DFT results

| Compound | Symmetry | System | experiment | Functional | Result |
|---|---|---|---|---|---|
| Co$_2$PtPd$_3$Ni$_6$ | Pmm2 | - | - | GGA-PBE | density 10.87 g/cm³; mean distance to the nearest neighbour 2.546 Å; lattice constant a 3.663 Å; lattice constant b 3.700 Å; lattice constant c 11.10 Å; mean distance from the Co site to its 12 nearest neighbours 2.583 Å |
| S2SiO6 | P21/c | - | - | DFT-LDA | density 2.966 g/cm³; mean distance to the nearest neighbour 1.571 Å; lattice constant a 4.753 Å; lattice constant b 6.404 Å; lattice constant c 8.355 Å; β of the conventional cell 124.0 ° |
| Au6AsPO8 | P23 | - | - | GGA-PBEsol | density 10.50 g/cm³; mean distance to the nearest neighbour 1.904 Å; lattice constant a 6.073 Å; mean distance from the Au site to its 4 nearest neighbours 2.357 Å |
| ordered Ta$_{0.4}$Nb$_{0.6}$As | C2/m | - | - | r²SCAN | density 8.878 g/cm³; mean distance to the nearest neighbour 2.604 Å; lattice constant a 12.65 Å; lattice constant b 3.417 Å; lattice constant c 9.403 Å; β of the conventional cell 110.8 ° |
| Hg6S3Se2Te | P3m1 | - | - | GGA-PBE | density 7.344 g/cm³; mean distance to the nearest neighbour 2.650 Å; lattice constant a 4.381 Å; mean distance from the Hg site to its 4 nearest neighbours 2.690 Å |
| LiPbTiH$_6$ | P4$_2$/mmc | - | - | GGA-PBE | density 4.286 g/cm³; mean distance to the nearest neighbour 1.910 Å; lattice constant a 5.345 Å; lattice constant c 7.271 Å |
| seifertite (SiO$_2$) | Pbcn | - | density 4.3 g/cm³ (seifertite), a = 4.099, b = 5.018, c = 4.547 Å (powder, on the paper's own axes) | r²SCAN | density 4.342 g/cm³; mean distance to the nearest neighbour 1.765 Å; lattice constant a 4.072 Å; lattice constant b 5.031 Å; lattice constant c 4.486 Å; mean distance from the Si site to its 6 nearest neighbours 1.783 Å |
| AlB$_2$P$_2$Sb | P3m1 | - | - | GGA-PBE | density 3.777 g/cm³; mean distance to the nearest neighbour 2.136 Å; lattice constant a 3.618 Å; lattice constant c 9.010 Å; mean distance from the Sb site to its 4 nearest neighbours 2.255 Å |
| GaB$_3$N$_2$P$_2$ | Amm2 | - | - | GGA-PBEsol | density 3.859 g/cm³; mean distance to the nearest neighbour 1.769 Å; lattice constant a 3.065 Å; lattice constant b 6.117 Å; lattice constant c 8.819 Å; mean distance from the Ga site to its 2 nearest neighbours 1.889 Å |
| ordered Ge$_{2.5}$Si$_{0.5}$N$_4$ | F$\bar{4}$3m | (001)-plane biaxial strain: -2% | - | GGA-PBE | density 6.155 g/cm³; mean distance to the nearest neighbour 1.879 Å; shortest distance from Ge to its first shell of neighbours 1.879 Å; longest distance from Ge to its first shell of neighbours 2.056 Å; strain normal to the (001) plane 1.636 % |
| Si$_2$C | Fd$\bar{3}$m | - | - | GGA-PBEsol | density 3.447 g/cm³; mean distance to the nearest neighbour 2.036 Å; lattice constant a 8.070 Å; mean distance from the Si site to its 3 nearest neighbours 2.036 Å |
| CdSe | Fm$\bar{3}$m | relaxed from Pnma | CdSe (hexagonal, class 6mm, P63mc): density 5.68 g/cm³ | PBE+D3(BJ) | density 7.036 g/cm³; mean distance to the nearest neighbour 2.827 Å; lattice constant a 5.653 Å; shortest distance from Cd to another atom 2.827 Å |